Calculated properties

PET-MAD-S 1.6 (machine-learned potential) predicts that ZnO (P63mc) has an atomic volume of 12 Å3/atom. DFT (LDA) predicts that Ge2Ga2S5 (P-3m1) has a lowest ω_opt(Γ) (< 0 if imaginary) of -80.27 cm⁻¹. In the lab, WSe2 (P63/mmc) shows a smallest direct gap of 1.78 eV (2H, single crystal, 117 K, A exciton series limit, n = 2 to 5, thickness above 200 nm, exciton absorption series). vdW-DF-cx gives 2H-WSe2 a calculated smallest direct gap of 1.561 eV. DFT-PBE predicts that a 2D slab of MnP2GeSe6 has an ionization energy of 4.9 eV. rVV10 gives PtPdSe4O10 (P-1) a calculated smallest direct gap of 0.672 eV. DFT-PBEsol predicts that Ta2O5 (Cm) (+2.25% shear deformation between [001] and [010]) has an electron effective mass m* of 2.45 m_e. optB88-vdW predicts that W2MoGeSi5 (Cm) (-1.5% uniaxial strain along [001]) has a N(E) within ~0.2 eV of EF of 0.129 states/eV per atom, a strain energy per atom of 3.529 meV per atom and a uniaxial stress (tension positive) of -5.202 GPa. Experimentally, WSi2 (I4/mmm) has a volume of 13.48 Å³/atom (diffraction). DFT (r2SCAN) gives tetragonal WSi2 (I4/mmm) an atomic volume of 13 Å3/atom. PBE0 predicts that O1-NiO2 has a calculated smallest direct gap of 3.150 eV. PW91 predicts that MgFe3Se4 (P-4m2) (spins alternating (110) planes) (remark: doubtful: it includes the strain energy of another functional's geometry) has an energy relative to the ferromagnetically initialized state of -174.0 meV per Fe atom. In the lab, SnO2 (P42/mnm) shows a static permittivity of 9 (ceramic). DFT-PBEsol gives SnO2 (P3221) a low-frequency dielectric constant of 8. DFT-PBE predicts that PdPt3GeSi3 (Pm) (-0.8% (001) biaxial strain) has a N(E) within ~0.2 eV of EF of 0.275 states/eV per atom, a strain energy per atom of 1.544 meV per atom and an average in-plane stress (tensile positive) of -1.833 GPa.